{"compound": "MgBaLi2P2O8", "space_group": "No. 147", "system": "As_P defect, sublattice concentration 1/6", "method": "HSE06@PBE", "calculated max. energy gap near E_F [eV]": 6.935, "calculated energy separation between the highest filled and lowest empty states [eV]": 6.935}
{"compound": "Zn3MgO4", "space_group": "No. 121", "method": "DFT (PBE)", "calculated max. energy gap near E_F [eV]": 1.280, "calculated energy separation between the highest filled and lowest empty states [eV]": 1.280, "experimental value": "Mg0.25Zn0.75O (alloy, wurtzite, P63mc): band gap 3.8 eV (film, 300 K, optical absorption)"}
{"compound": "tungstenite (WS2)", "space_group": "No. 194", "system": "neutral O_i defect, 24-atom host supercell", "method": "HSE06@PBE", "calculated max. energy gap near E_F [eV]": 1.303, "calculated energy separation between the highest filled and lowest empty states [eV]": 1.303, "experimental value": "undoped WS2 (2H, P63/mmc): band gap 1.3 eV (indirect)"}
{"compound": "Sb4Se3Te3", "space_group": "No. 2", "method": "r2SCAN+D4", "remark": "doubtful: the k-points may have missed a band edge, or a crossing of bands", "calculated max. energy gap near E_F [eV]": 0.326, "calculated energy separation between the highest filled and lowest empty states [eV]": 0.326, "experimental value": "Sb2Se1.5Te1.5 (alloy): optical gap 0.09 eV (optical properties)"}
{"compound": "Ge4N4OS", "space_group": "No. 8", "method": "PBE0", "calculated max. energy gap near E_F [eV]": 4.878, "calculated energy separation between the highest filled and lowest empty states [eV]": 4.878}
{"compound": "ZrHfO4", "space_group": "No. 115", "system": "neutral Hf_i defect, 24-atom host supercell", "method": "rev-vdW-DF2", "calculated max. energy gap near E_F [eV]": 1.978, "calculated energy separation between the highest filled and lowest empty states [eV]": 1.090}
{"compound": "Al4Sb3P", "space_group": "No. 215", "method": "revTPSS", "calculated max. energy gap near E_F [eV]": 0.917, "calculated energy separation between the highest filled and lowest empty states [eV]": 0.917}
{"compound": "PdLi2O2", "space_group": "No. 71", "system": "neutral O_i defect, 45-atom host supercell", "method": "HSE06@PBE", "calculated max. energy gap near E_F [eV]": 1.963, "calculated energy separation between the highest filled and lowest empty states [eV]": 1.963}